GGA-PBEsol gives InGaTe3 in R32, #155 a volume of 29.6 Å³/atom.
DFT-LDA predicts that antiperovskite Ca3SnO in Pm-3m has a volume of 20.8 Å³/atom. As measured, Ca3SnO (Pm-3m) has a volume of 22.59 Å³/atom (diffraction).
EAM (force field) gives D023 ZrAl3 in I4/mmm (+3% biaxial strain in the (001) plane) a volume of 18.5 Å³/atom. Experimentally, unstrained ZrAl3 (I4/mmm) has a volume of 17.34 Å³/atom (diffraction).
MACE-MPA-0 (machine-learned potential) gives wurtzite AlP in P63mc a volume of 20.8 Å³/atom.
vdW-DF-C09 gives TaS4 in P4/mcc, #124 a volume of 18.2 Å³/atom.
GGA-PBEsol gives VRuO3 in R3c, #161 a volume of 9.7 Å³/atom.
DFT-LDA gives ordered Sc0.75In0.25N in Cmmm, #65 a volume of 11.2 Å³/atom.
r²SCAN predicts that YLuAl2O6 in P-3m1, #164 (+3.6% uniaxial strain parallel to [0001]) has a volume of 11.6 Å³/atom.